First-principles data

PET-OMat-S (machine-learned potential) gives HfVN2 (space group Imm2, #44) a bulk modulus of 266 GPa.
PET-OMat-S (machine-learned potential) predicts that MnGeO4 (space group Cmmm) has a bulk modulus of 201 GPa.
PET-MAD-S 1.6 (machine-learned potential) predicts that Cd4S3Te (space group Cm, #8) has a bulk modulus of 52 GPa.
r2SCAN gives rock-salt YBi (space group Fm-3m) a bulk modulus of 59 GPa.
Measurements on GaN (P63mc) find a bulk modulus of 210 GPa (isotropic average of measured elastic constants). GFN1-xTB (tight binding) gives wurtzite GaN (space group P63mc) a bulk modulus of 98 GPa.
Experiment gives TiO2 (P21/c) a bulk modulus of 290 GPa (powder, high-pressure X-ray diffraction). PBEsol gives baddeleyite-type TiO2 a bulk modulus of 197 GPa.
MACE-MPA-0 (machine-learned potential) gives Co3Ni2Si10 (space group C2/m, #12) a bulk modulus of 191 GPa.
PBEsol gives MgSnN2 (space group P3m1, #156) (cell parameters taken from MgGeN2) a bulk modulus of 237 GPa.
PBE predicts that MgZnSe2 (space group P3m1, #156) has a bulk modulus of 50 GPa.
PET-OMat-S (machine-learned potential) gives CdCo2O3 (space group C2/m, #12) (remark: doubtful) a bulk modulus of 146 GPa.
MACE-MPA-0 (machine-learned potential) predicts that Ta2Nb3C5 (space group Immm, #71) has a bulk modulus of 356 GPa.
PBE gives Pd3CuSn4 (space group P-3m1) a bulk modulus of 96 GPa.
In the lab, GeO2 (P42/mnm) shows a bulk modulus of 257.6 GPa (rutile structure, 298 K, adiabatic). rev-vdW-DF2 gives rutile GeO2 a bulk modulus of 201 GPa.
AM05 predicts that NaMgBi (space group P4/nmm, #129) has a bulk modulus of 24 GPa.
PBE gives BAl3N2P2 (space group Pm, #6) a bulk modulus of 136 GPa.
PET-OMat-S (machine-learned potential) gives IrCuAl3 (space group P3m1) a bulk modulus of 132 GPa.
PBEsol predicts that Hf2Li (space group I4/mmm, #139) has a bulk modulus of 47 GPa.
AM05 predicts that Cs2AgYCl6 (space group Fm-3m, #225) has a bulk modulus of 25 GPa.
optB88-vdW gives rock-salt YN (space group Fm-3m) a bulk modulus of 166 GPa.
MACE-MPA-0 (machine-learned potential) gives VRh3 (space group Pm-3m) a bulk modulus of 261 GPa.
PET-MAD-S 1.6 (machine-learned potential) gives Mg6S4SeTe (space group P3m1, #156) a bulk modulus of 51 GPa.
PET-MAD-S 1.6 (machine-learned potential) gives WS3 (space group Pm-3m, #221) a bulk modulus of 120 GPa.
MACE-MPA-0+D3(BJ) (machine-learned potential) gives Zn2SnSiO6 (space group R3, #146) a bulk modulus of 155 GPa.
SevenNet-l3i5 (machine-learned potential) predicts that LaYHf2O7 (space group Imma, #74) has a bulk modulus of 167 GPa.